Simulation summary

compound  symmetry  system  method  result  experiment
In4O4SSe  Pmmm  -1% biaxial strain in the (001) plane  DFT-PBEsol  cell length a 3.567 Å; lattice parameter b 4.059 Å; cell parameter along the c axis 11.86 Å; density ρ 6.136 g/cm^3; mean nearest-neighbor separation 2.244 Å; shortest In nearest-neighbour distance 2.145 Å  -
aluminum chloride  C2/m  -2.25% equibiaxial strain in (001), other strain components zero  PBE+D3(BJ)  mean nearest-neighbor separation 2.313 Å; shortest Cl nearest-neighbour distance 2.313 Å; maximum distance from Cl to its first-shell neighbors 2.315 Å  -
BiGaO3  R3c  (0001)-plane biaxial strain: -1.5%  DFT-PBEsol  cell length a 5.442 Å; cell parameter along the c axis 13.81 Å; density ρ 9.192 g/cm^3; mean nearest-neighbor separation 2.004 Å; shortest Bi nearest-neighbour distance 2.317 Å; maximum distance from Bi to its first-shell neighbors 2.440 Å  -
Mg2CdZnO4  C2/m  (100)-plane biaxial strain: +1%  DFT-PBEsol  cell length a 10.64 Å; lattice parameter b 6.267 Å; cell parameter along the c axis 7.650 Å; density ρ 5.672 g/cm^3; mean nearest-neighbor separation 2.153 Å; shortest Mg nearest-neighbour distance 2.174 Å  -
γ-triphosphorus pentanitride  -  -  PET-OMat-S (machine-learned potential)  volume 9.7 A^3/atom  volume = 9.25 Å³/atom (diffraction)
ordered Sn0.25Ge0.75Te  R-3m  -  DFT-PBEsol  Voigt–Reuss–Hill shear modulus 39.35 GPa; Hill Young's modulus EH 94.80 GPa; C11 102.6 GPa; C12 17.44 GPa; C13 39.11 GPa; C33 84.78 GPa  Sn0.25Ge0.75Te (alloy, R3m): shear modulus = 16.5 GPa (resonant ultrasound spectroscopy at room temperature), Young's modulus = 42.9 GPa (resonant ultrasound spectroscopy at room temperature)
Nb2WMoSe8  Imm2  -  GFN1-xTB (tight binding)  volume 18.5 A^3/atom  -
RbKMg2F6  P4/mmm  (001)-plane biaxial strain: -1.6%  HSE06@PBE  calculated smallest valence-to-conduction band gap at the same k-point 9.930 eV  -
Al7P2As5  R3m  -  DFT-PBEsol  volume 22.1 A^3/atom  -
epsilon-tantalum nitride  P-62m  (10-10)-plane biaxial strain: -1.5%  DFT-PBEsol  volume 11.0 A^3/atom  unstrained TaN (P-62m): volume = 11.34 Å³/atom (diffraction)
Zr2TiMoSe8  P2/m  -  PBE+D3(BJ)  ΔEf -1.01 eV/atom  -
CuFeF3  P21/c  -  PBE+U  volume 13.1 A^3/atom  -